Sc3AsS3 [Pc, monoclinic] by r2SCAN → cell volume per atom 21.3 Å3/atom
K2FeO3 [Cmcm] by r²SCAN+U → ρ_calc 3.30 g/cm3, ΔE vs. competing phases 22 meV per atom
KCoCl4 [F222] by r²SCAN+U → magnetization M 0.00 Bohr magnetons per atom
TiMnAl [Amm2, orthorhombic] by r2SCAN (remark: the magnetic order is undecided) → magnetization M 0.21 Bohr magnetons per atom
Li5AlO4 [I-42m, tetragonal] by r2SCAN → cell volume per atom 8.7 Å3/atom [experiment: Li5AlO4 (Pmmn): volume = 9.36 Å³/atom (diffraction)]
KLa2AlO5 [I4/mcm, tetragonal] by the learned potential PET-MAD, at its own relaxed structure and not DFT's → MLIP-relaxed volume 14.66 Å3/atom, E_form (relaxed and evaluated with an ML potential) -3.254 eV/atom, ML-potential energy above competing phases at the potential's own optimised structure 50 meV per atom
Ce2Mg14Hg3 [R-3m, rhombohedral] by PBE → ρ_calc 4.57 g/cm3, ΔE vs. competing phases 11 meV per atom, cohesive energy 1.71 eV/atom, density of states at the Fermi level 1.54 per eV per atom
beta-SeO2 by r²SCAN+rVV10 → ΔE vs. competing phases -194 meV per atom
Rb2KInF6 [Cc] by r2SCAN → cell volume per atom 20.8 Å3/atom [experiment: Rb2KInF6 (Fm-3m): volume = 18.78 Å³/atom (298 K, diffraction)]
SrMgAl [P-62m, hexagonal] by r2SCAN → enthalpy of formation -0.13 eV/atom
GaCrO3 [R3c, rhombohedral] by r²SCAN+U → ρ_calc 5.79 g/cm3, ΔE vs. competing phases 17 meV per atom
CsBa2Th2NbO9 [P-3m1, trigonal] by HSE06 → cell volume per atom 17.1 Å3/atom
tetragonal Ca3Mn2O7 by PBEsol+DMFT at 600 K → DMFT magnetic-ion character of the band-edge states (lesser of the two edge values, 0 if there is no gap or a broad band defines it) 59 %, DMFT lasting moment m averaged over the Mn sites 2.9 Bohr magnetons
NiCrS2 [R3m, rhombohedral] by r2SCAN → ρ_calc 4.65 g/cm3, ΔE vs. competing phases 62 meV per atom, cohesive energy 4.24 eV/atom, density of states at the Fermi level 0.56 per eV per atom
BaCa2FeTe4I [I4/mcm, tetragonal] by PBE → enthalpy of formation -1.11 eV/atom
Cs2MgBr4 [Pnma, orthorhombic] by r²SCAN+rVV10 → ρ_calc 3.79 g/cm3, ΔE vs. competing phases 25 meV per atom, cohesive energy 3.25 eV/atom
GdPtBi [F-43m, cubic] by HSE06 → calculated Eg 0.00 eV
GdAuIn [P-62m, hexagonal] by r2SCAN → largest atom-resolved magnetic moment 7.13 Bohr magnetons, absolute spin polarisation at the Fermi level 0.0 %
ordered Hg0.5Cd0.5S2C2N2 [I-4, tetragonal] by r2SCAN → bulk modulus 9 GPa
LiMnH2F6 [P-1, triclinic] by r²SCAN+rVV10 (remark: the magnetic order is undecided) → magnetization M 0.00 Bohr magnetons per atom
Ca2Al2(B2O5)(BO3)2 [P-1] by r2SCAN → ρ_calc 2.53 g/cm3, ΔE vs. competing phases 83 meV per atom, cohesive energy 6.50 eV/atom
LiGdCl4 [I41/a] by r²SCAN+rVV10 → magnetization M 1.17 Bohr magnetons per atom
Ta2RhB2 [P4/mbm, tetragonal] by PBE → ρ_calc 13.51 g/cm3, ΔE vs. competing phases 78 meV per atom, cohesive energy 7.57 eV/atom, density of states at the Fermi level 0.57 per eV per atom
La2MgPd2 [P4/mbm] by PBE → ρ_calc 6.76 g/cm3, ΔE vs. competing phases -3 meV per atom, cohesive energy 4.20 eV/atom, density of states at the Fermi level 0.71 per eV per atom